[TPSS] VNbO5 (space group P4/nmm, no. 129): hole effective mass (harmonic mean over directions) = 2.637 m₀, median optical transition energy E_med = 5.879 eV
[vdW-DF3-opt2] Sr2CoNbO6 (space group Fm-3m, no. 225) (remark: doubtful): electron effective mass = 0.51 m₀
[rVV10] HfZrVS6 (space group Cm), spins alternating (001) planes: computed E_gap = 0.0 eV
[r2SCAN meta-GGA] Ba2HgSe2F2 (space group P-4m2, no. 115): electron effective mass = 0.32 m₀
[DFT (PBEsol)] C15 ZrCo2 (space group Fd-3m, no. 227) (remark: without LO-TO splitting): top zone-centre optical mode = 311 cm⁻¹
[LC-ωPBE] S (space group R-3), at 1.5 GPa: computed E_gap = 8.5 eV [experiment: S (Fddd) at ambient pressure: band gap 2.65 eV (298 K)]
[DFT-LDA] PdNiInSn (space group P4mm), -2.4% uniaxial strain along [001]: D(E) averaged from about 0.2 eV below to about 0.2 eV above EF = 0.381 states/eV per atom, average Fermi velocity = 6.656 10⁵ m/s
[r2SCAN meta-GGA] Fr2PdF5 (space group P4/mmm, no. 123): computed E_gap = 0.0 eV
[PET-OMAD-S (machine-learned potential)] ordered Ta0.5Nb0.5As (space group Cm, no. 8): Voigt–Reuss–Hill shear modulus = 58.74 GPa, modulus of elasticity (Hill average) = 156.6 GPa, νH = 0.333, polycrystalline P-wave velocity = 4.823 km s⁻¹, polycrystalline transverse sound velocity = 2.414 km s⁻¹, Debye temperature ΘD from the average sound velocity = 310.9 K
[r2SCAN meta-GGA] In3Al3P4As2 (space group P3m1, no. 156): atomic volume = 24 Å³/atom
[DFT (PBEsol)] γ-TiCu: atomic volume = 14 Å³/atom [experiment: volume 14.22 Å³/atom (diffraction)]
[HSE06 hybrid DFT] L12 MnPt3: D(E) averaged from about 0.2 eV below to about 0.2 eV above EF = 0.485 states/eV per atom, spin polarization around the Fermi energy = 18.72 %, maximum site-projected spin moment = 4.266 μ_B [experiment: ordered moment 3.72 μB (for Mn, Mn site, incompletely ordered alloy, polarized neutron diffraction)]
[DFT-LDA] Pt5CuAl4 (space group P4/mmm, no. 123) (remark: doubtful: it includes the strain energy of another functional's geometry): formation enthalpy = -0.8 eV per atom
[M08-HX] RbMgCrCl6 (space group P312, no. 149), lattice fixed to that of RbMgCrBr6: maximum site-projected spin moment = 3.098 μ_B
[DFT (PBEsol)] YLuMg2P2O2 (space group P2/m, no. 10): atomic volume = 17 Å³/atom
[DFT-LDA] In4NP2As (space group P3m1, no. 156): computed E_gap = 0.0 eV
[r²SCAN+D3(BJ)] SnBiSe3 (space group R-3) (remark: doubtful: two programs disagree under rev-vdW-DF2): computed E_gap = 0.3 eV
[DFT (PBEsol)] NpSeO5, 2D form: ionisation energy = 5.6 eV
[DFT-LDA] HfTi2Te6 (space group P-31m, no. 162), P-31m-type order, 33% pairs of dissimilar atoms: computed E_gap = 0.0 eV
[PET-OMat-S (machine-learned potential)] Zr2Ni2Cu (space group C2/c, no. 15): Voigt–Reuss–Hill shear modulus = 29.01 GPa, modulus of elasticity (Hill average) = 81.41 GPa, νH = 0.403, polycrystalline P-wave velocity = 4.794 km s⁻¹, polycrystalline transverse sound velocity = 1.933 km s⁻¹, Debye temperature ΘD from the average sound velocity = 261.2 K
[BEEF-vdW] Fe2CoPt8 (space group C2/m, no. 12): net magnetic moment μ = 0.9 μ_B/atom
[HSE06 hybrid DFT] Rb2SnSb2 (space group Ibam, no. 72): atomic volume = 44 Å³/atom
[r2SCAN meta-GGA] Ga7AlP4Sb4 (space group R3m): atomic volume = 24 Å³/atom
[TASK] MoSeTe (space group P-3m1, no. 164): computed E_gap = 0.4 eV
[rSCAN] MnPd (space group P4/mmm, no. 123), +1.5% uniaxial strain parallel to [001]: net magnetic moment μ = 0.0 μ_B/atom
[r2SCAN meta-GGA] ZrFe2In (space group P4/mmm, no. 123) (remark: doubtful: it relaxed to a cell whose proportions differ from the given one's by over 8%): formation enthalpy = 0.0 eV per atom
[TASK] Ge2H2Cl4 (space group P21/c, no. 14) (remark: doubtful): electron effective mass = 4.14 m₀
[r2SCAN meta-GGA] Ti10ON (space group P-1, no. 2), +2% [001] uniaxial strain, lateral dimensions fixed: nearest-neighbor distance averaged over all atoms = 2.073 Å, shortest bond length from Ti to its first coordination sphere = 2.060 Å, maximum distance from Ti to its first-shell neighbors = 2.112 Å
[r2SCAN meta-GGA] Ag4Zn2TiGeTe8 (space group C2, no. 5): mean Te-site bond distance (CN = 4) = 2.713 Å
[HISS] Mn2P (space group P63/mmc) (remark: without LO-TO splitting): top zone-centre optical mode = 536 cm⁻¹
[rev-vdW-DF2] SbInPAs (space group R3m, no. 160), P = 4 GPa: D(E) averaged from about 0.2 eV below to about 0.2 eV above EF = 0.274 states/eV per atom, average Fermi velocity = 5.412 10⁵ m/s
[DFT (PBEsol)] H-type La2Si2O7 (space group P-1), -0.75% uniaxial strain along [010]: atomic volume = 13 Å³/atom [experiment: unstrained La2Si2O7 (P-1): volume 13.17 Å³/atom (diffraction)]